hexagonal Tb2Ni6InAl9 (space group P6/mmm) by r2SCAN meta-GGA -> phonon-limited resistivity at 300 K along the best direction 7.66 μΩ cm, ratio of the highest to the lowest resistivity by direction 3.09, phonon-limited resistivity at 77 K by Ziman's formula in r2SCAN 1.76 μΩ cm, rise of the phonon-limited resistivity with temperature at 300 K in r2SCAN 0.383 % per K, Drude lifetime of the electrons at 300 K in r2SCAN 19.8 fs, plasma energy in r2SCAN 4.21 eV
BaCoTeO6 (space group P312) by r2SCAN+U -> formation energy -1.70 eV per atom
monoclinic calcium metavanadate (space group C2/m) by r2SCAN+U -> formation energy -2.69 eV per atom [experimental value: formation enthalpy = -2330 kJ/mol (298 K)]
BiSb3Te6 (space group R-3m) by r2SCAN+rVV10 -> density 6.66 g/cm³, energy above competing phases -4 meV/atom, cohesive energy 2.76 eV/atom
monoclinic Sc7Ti2TaN10 (space group P2/m) by r2SCAN, from the optical spectrum -> plasma energy of the free electrons 4.71 eV
Rb2KAg9Au6 (space group Pnma), (100) surface by r2SCAN meta-GGA -> surface energy 0.55 J/m²
monoclinic Gd2Y2O4TeF2 (space group P2_1/c) by r2SCAN with the gap of HSE06, with independent particles -> film's extinction coefficient k at 193 nm 1.14, film's refractive index n at 193 nm 2.10
cubic Cd3In (space group Pm-3m) by G₀W₀@r2SCAN -> lifetime of electrons at 2 eV by G0W0 11.9 fs, inelastic mean free path of electrons at 2 eV by G0W0 19.1 nm, inelastic mean free path of electrons at 5 eV by G0W0 4.4 nm, lifetime of holes at 2 eV by G0W0 12.9 fs, inelastic mean free path of holes at 2 eV by G0W0 19.2 nm
Cu5PdIrTe7 (space group R3m) by r2SCAN+rVV10 -> density 8.73 g/cm³, energy above competing phases 119 meV/atom, cohesive energy 3.66 eV/atom, states at Fermi level 0.47 per eV per atom
tetragonal Gd2Y2HO4TeF (space group I-4m2), gap: HSE06, wavelength: 193, period: 100, width: 30, height: 150 by r2SCAN with the gap of HSE06, with independent particles -> film's refractive index n at 193 nm 2.23, film's extinction coefficient k at 193 nm 1.36
Pt2Ga2Al (space group P3m1) by r2SCAN meta-GGA -> shear modulus 64 GPa, Young's modulus 170 GPa
Ta9Ir8AuIn2Sn7 (space group I-4m2) by r2SCAN meta-GGA -> formation energy -0.53 eV per atom
Ga(SeO4)F (space group C2/c) by QSGW -> calculated band gap 8.04 eV
monoclinic Ho3Ni2TaO9 (space group P2_1/c) by r2SCAN+U -> shear modulus 85 GPa, Young's modulus 221 GPa
trigonal Lu2PtO2 (space group P-3m1) by r2SCAN+rVV10 -> shear modulus 57 GPa, Young's modulus 152 GPa
tetragonal YTh2Sn2S3(103) surface (space group I4/mmm) by r2SCAN+rVV10 -> surface energy 1.04 J/m²
orthorhombic NaAlBiSb3 (space group Pnma) by r2SCAN+rVV10 -> formation energy -0.21 eV per atom
rhombohedral Zn2Sc2O5 (space group R3m) by r2SCAN, quasi-harmonic to first order -> mean linear thermal expansion at 300 K by r2SCAN 5.8 10⁻⁶/K, mean linear thermal expansion from 300 to 1000 K by r2SCAN 7.3 10⁻⁶/K, mean Grüneisen parameter at 300 K by r2SCAN 1.03, thermal pressure coefficient at 300 K by r2SCAN 2.74 MPa/K
tetragonal indium monoxide (space group I4/mmm) by r2SCAN meta-GGA -> net magnetic moment 0.00 μB per atom
tetragonal CdGaAlSiAs4 (space group I-4) by an optimally tuned hybrid with spin-orbit coupling -> calculated band gap 1.76 eV
SrC3Cl (space group P21/m) by r2SCAN meta-GGA -> formation energy -0.91 eV per atom
Ba4MgSb3O12 (space group Im-3m), (321) surface by r2SCAN meta-GGA -> surface energy 0.84 J/m²
cubic Hf7SiO16 (space group F-43m) by r2SCAN meta-GGA -> volume 10.8 Å³ per atom
orthorhombic barium zinc orthosilicate (space group Pna2_1) by r2SCAN meta-GGA -> net magnetic moment 0.00 μB per atom
cubic Ta3V3C (space group Fd-3m) by fully quasi-harmonic phonons in HSE06 (with r2SCAN's k-mesh correction) -> mean linear thermal expansion at 300 K in the full quasi-harmonic approximation by HSE06 3.7 10⁻⁶/K
hexagonal Hf2GaC (space group P6_3/mmc) by r2SCAN meta-GGA -> formation energy -0.85 eV per atom
tetragonal LuCu2O4 (space group I4_1/a) by r2SCAN+U -> bulk modulus 182 GPa
tetragonal Mo2Tc(112) surface (space group P4_2/mmc) by r2SCAN+rVV10 -> work function 4.31 eV
monoclinic CsInSb4 (space group C2) by r2SCAN+rVV10 -> formation energy -0.29 eV per atom
InAlP2 (space group P-4m2) by G0W0 with spin-orbit coupling -> calculated band gap 2.40 eV [experimental value: In0.5Al0.5P (zincblende random alloy, F-43m): smallest direct gap = 2.6 eV (film, low-temperature optical absorption)]
Cd4SeS3 (space group R3m), wavelength: 405, thickness: 500, diameter: 20, bias: 1.2, gap: HSE06, bands: semilocal by a photodiode's simulation (drift-diffusion, with HSE06's gap and AMSET on r2SCAN's bands) -> photodiode bandwidth 38.27 GHz, quantum efficiency at 405 nm 99 %, bandwidth-efficiency product 37.91 GHz, saturation current density 5516.8 A/cm²
cubic thallium bismuth telluride (space group Fd-3m) by r2SCAN, of the electrons alone, at long wavelengths -> birefringence 0.000, refractive index 5.027